First-principles data

With LAK, we obtain for KGdRu2O6 [P4/mmm] a spin polarisation near the Fermi level of -83.60 %.
Calculations on MoSn3Te8 [P3m1] with LDA yield a spin polarisation near the Fermi level of 4.85 %.
With MS1, we obtain for ZrPr<sub>2</sub>O<sub>2</sub> [I4/mmm, No. 139] a spin polarisation near the Fermi level of 46.83 % and a largest spin moment on one atom of 1.756 μB.
With LDA, we obtain for Hf2VS6 [R-3] a spin polarisation near the Fermi level of 95.75 % and a largest spin moment on one atom of 0.950 μB.
With r2SCAN+rVV10, we obtain for VWTa<sub>2</sub>Te<sub>8</sub> [P3m1, No. 156] (under biaxial strain of -1.6% in the (0001) plane) a spin polarisation near the Fermi level of 4.74 %, a largest spin moment on one atom of 1.221 μB and a mean in-plane stress, positive in tension of -2.407 GPa.
Calculations on Co<sub>2</sub>BaGe [P6<sub>3</sub>/mmc, No. 194] (at a pressure of 1.5 GPa) with PBEsol yield a spin polarisation near the Fermi level of -53.33 %, a largest spin moment on one atom of 0.795 μB, a magnetocrystalline anisotropy (positive for an easy axis) of -0.070 meV/atom, a magnetocrystalline anisotropy per volume (positive for an easy axis) of -0.573 MJ/m³ and an orbital moment of the most magnetic element of 0.033 μB.
With PBEsol, we obtain for rock-salt erbium phosphide (under biaxial strain of +2.4% in the (110) plane) (remark: not the ground state) a spin polarisation near the Fermi level of -90.05 %, a largest spin moment on one atom of 2.677 μB and a mean in-plane stress, positive in tension of 3.254 GPa. In the lab, unstrained ErP (Fm-3m) shows an ordered moment of 5.7 μB (powder, for Er, neutron diffraction).
With PBEsol, we obtain for Pt<sub>8</sub>IrCoNb<sub>2</sub> [P-4m2, No. 115] (remark: doubtful) a spin polarisation near the Fermi level of -29.10 %.